Computed values

[r2SCAN] α-KHF₂: average volume per atom = 13.2 Å3/atom; vs lab value: volume = 13.68 Å³/atom (diffraction)